compound & symmetry & system & measured & functional & remark & volume [Å³/atom] \\
\hline
ZnS (zinc monosulfide) & P3m1 & +2% equibiaxial strain in (10$\bar{1}$0) & unstrained ZnS (8-layer polytype, P63mc): volume 19.71 Å³/atom (diffraction) & PBEsol & - & 19.7 \\
CrAu$_{4}$ & C2/m & - & - & HSEsol & - & 16.7 \\
K$_{2}$AlH$_{5}$ & P4/mmm & - & - & LDA & - & 14.1 \\
In$_{4}$AlN$_{5}$ & I$\bar{4}$m2 & - & - & r2SCAN+D3(BJ)-ATM+SOC & - & 14.3 \\
P2S3 & Pnma & - & - & optB88-vdW & - & 20.8 \\
Zn$_{2}$Sn$_{2}$AsBiSb$_{2}$ & C2 & - & - & r2SCAN & - & 30.6 \\
Ta2Mo3W & Cmmm & - & - & EAM (force field) & - & 16.4 \\
Co$_{3}$Ge & I4/mmm & - & - & HSE06 & doubtful & 12.1 \\
B2 magnesium monoxide & - & - & MgO (Fm-3m): volume 9.44 Å³/atom (diffraction) & LDA & - & 8.9 \\
D022 TaNi$_{3}$ & I4/mmm & - & volume 12.26 Å³/atom (diffraction) & LDA & - & 11.6 \\
Ta4WC2N3 & P3m1 & - & - & SevenNet-0 (machine-learned potential) & - & 11.1 \\
Ga3SbN2 & Cmc21 & - & - & PBEsol & - & 15.5 \\
CuNiSb & F$\bar{4}$3m & - & - & LDA & - & 15.3 \\
LiCd$_{2}$InTe$_{3}$Se & Cm & - & - & HSE06 & - & 32.5 \\
BaAu$_{2}$ZnIn & F222 & - & - & r2SCAN+SOC & - & 24.5 \\
TiCuZnAl & Pmmm & - & - & PBEsol & - & 14.0 \\
ZnGeTe$_{2}$ & R3m & - & - & r2SCAN+rVV10 & - & 28.7 \\
Al4RhNi & I422 & - & - & PBEsol & - & 14.7 \\
BaSr$_{2}$CaTe$_{4}$ & P2/m & +1% equibiaxial strain in (100) & - & r2SCAN & - & 38.5 \\
SrPtGa & P$\bar{6}$m2 & - & - & vdW-DF-C09 & - & 23.5 \\
Ba2SrSc4O9 & R-3m & - & - & r2SCAN & - & 14.2 \\
AsPO4 & Cmcm & - & AsPO4 (Pnma): volume 12.71 Å³/atom (diffraction) & r2SCAN & - & 13.1 \\
Nb$_{6}$PdAu & Pm$\bar{3}$ & - & - & PBEsol & - & 17.1 \\
Pt$_{2}$Au & Fmmm & - & - & OFR2 & - & 15.8 \\